Simulation summary

strontium disilicide (P3̄m1) by RPBE → volume per atom 24.5 Å³ per atom; vs experiment: SrSi2 (P4332): volume = 23.04 Å³/atom (diffraction)